{"formula": "cubic germanium monotelluride", "expt.": "GeTe (R3m): shear modulus = 23.4 GPa (ultrasonic pulse-echo time of flight), Young's modulus = 50.9 GPa (resonant ultrasound spectroscopy at room temperature)", "xc": "PBE", "shear modulus (Hill average) [GPa]": 41.93, "Young's modulus (Hill average) [GPa]": 98.01, "elastic constant C11 [GPa]": 150.0, "elastic constant C12 [GPa]": -1.02, "elastic constant C44 [GPa]": 27.66}
{"formula": "Mo5WN6", "sg": "C2/m", "xc": "PET-OMAD-S (machine-learned potential)", "shear modulus (Hill average) [GPa]": 202.8, "Young's modulus (Hill average) [GPa]": 509.7}
{"formula": "Sn3Si3N8", "sg": "P-6", "xc": "PET-MAD-S 1.6+D3(BJ) (machine-learned potential)", "shear modulus (Hill average) [GPa]": 67.35, "Young's modulus (Hill average) [GPa]": 172.9, "elastic constant C11 [GPa]": 210.0, "elastic constant C12 [GPa]": 104.7, "elastic constant C13 [GPa]": 55.53, "elastic constant C33 [GPa]": 361.4}
{"formula": "Ta2LiNaO6", "sg": "Fm-3m", "case": "under an applied pressure of 2.5 GPa", "xc": "PBEsol", "shear modulus (Hill average) [GPa]": 114.7, "Young's modulus (Hill average) [GPa]": 293.2, "elastic constant C11 [GPa]": 502.5, "elastic constant C12 [GPa]": 78.13, "elastic constant C44 [GPa]": 74.07}
{"formula": "Zn2CdTe3", "sg": "P3m1", "xc": "SevenNet-l3i5 (machine-learned potential)", "shear modulus (Hill average) [GPa]": 16.24, "Young's modulus (Hill average) [GPa]": 42.89, "elastic constant C11 [GPa]": 65.52, "elastic constant C12 [GPa]": 28.32, "elastic constant C13 [GPa]": 24.12, "elastic constant C33 [GPa]": 74.24}
{"formula": "ordered AlTe0.5Se0.5", "sg": "R3m", "xc": "PET-OMAD-S+D3(BJ) (machine-learned potential)", "shear modulus (Hill average) [GPa]": 18.65, "Young's modulus (Hill average) [GPa]": 47.37, "elastic constant C11 [GPa]": 82.41, "elastic constant C12 [GPa]": 23.82, "elastic constant C13 [GPa]": 13.43, "elastic constant C33 [GPa]": 52.78}
{"formula": "Mg3Cd2Se2Te3", "sg": "Cm", "xc": "SevenNet-l3i5 (machine-learned potential)", "shear modulus (Hill average) [GPa]": 13.13, "Young's modulus (Hill average) [GPa]": 35.02, "Poisson's ratio (Hill average)": 0.334, "longitudinal speed of sound in a polycrystal [km/s]": 3.496, "transverse speed of sound in a polycrystal [km/s]": 1.745, "elastic Debye temperature [K]": 183.0}
{"formula": "InAl2As2Bi", "sg": "P3m1", "xc": "PET-OMAD-S (machine-learned potential)", "shear modulus (Hill average) [GPa]": 19.56, "Young's modulus (Hill average) [GPa]": 52.12, "elastic constant C11 [GPa]": 75.76, "elastic constant C12 [GPa]": 39.52, "elastic constant C13 [GPa]": 34.13, "elastic constant C33 [GPa]": 101.8}